Computed values

* SnGe2O6 (space group C2/c): vdW-DF-C09 volume 13.1 Å³ per atom
* GaAs: PET-OMAD-S (machine-learned potential) volume 22.7 Å³ per atom [observed: volume 22.59 Å³/atom (diffraction)]
* Mo2ReS6 (space group Cm): PBE+D3(BJ) volume 17.0 Å³ per atom
* Ga5N2P2As (space group R3m): LDA volume 16.4 Å³ per atom
* alpha-cristobalite SiO2: LDA volume 13.8 Å³ per atom [observed: volume 14.11 Å³/atom (10 K, diffraction)]
* IrTiSi2 (space group P21/m): PBE volume 14.5 Å³ per atom
* cubic RuSe2: PBE volume 18.0 Å³ per atom [observed: volume 17.42 Å³/atom (diffraction)]
* GaAl2Se2S (space group Cm): PBE+D3(BJ) volume 23.5 Å³ per atom
* SnGe2SiO8 (space group Pmmn): rigid-ion Morse (force field) volume 9.8 Å³ per atom
* WHfO4 (space group Cmmm): PBE volume 12.2 Å³ per atom
* Sn6V5NbY (space group Cmm2): PBEsol volume 18.7 Å³ per atom
* TiVGe4 (space group F222): SevenNet-l3i5 (machine-learned potential) volume 15.5 Å³ per atom
* CdZn4O5 (space group Cm): SevenNet-0 (machine-learned potential) volume 13.2 Å³ per atom
* Na3KTe2 (space group P-4m2): PBE volume 36.3 Å³ per atom
* Al3As2P (space group Cmc21): PBE volume 22.6 Å³ per atom
* orthorhombic CaF2: vdW-DF-C09 volume 12.2 Å³ per atom [observed: CaF2 (Fm-3m): volume 13.59 Å³/atom (298 K, diffraction)]
* SnSiGe2 (space group Pm): LDA volume 23.7 Å³ per atom
* AlMn3 (space group Fm-3m): SevenNet-l3i5 (machine-learned potential) (remark: not the ground state) volume 11.6 Å³ per atom
* Al2NiCo (space group I4/mmm): PBE volume 11.9 Å³ per atom
* Pb2ZrTiO6 (space group P4/mmm): MACE-MPA-0 (machine-learned potential) volume 13.7 Å³ per atom
* normal spinel SnMg2O4: PBE volume 11.6 Å³ per atom
* InSc2N3 (space group Immm): PBE volume 12.0 Å³ per atom
* ilmenite-type NbLiO3 (space group R-3): PET-OMAD-S (machine-learned potential) volume 11.0 Å³ per atom [observed: volume 11.26 Å³/atom (diffraction)]
* RbF (space group Fm-3m): PBE+D3(BJ) volume 22.8 Å³ per atom [observed: volume 22.43 Å³/atom (diffraction)]